We ran a hybrid's calculation of manganese's light (HSE06 ΔSCF on r²SCAN+U's structure, scaled to measurement) on Cd2SbO2(PO4) (space group Cmc21) (ion: Mn2+) and found that its luminescence energy of divalent manganese is 1.77 eV.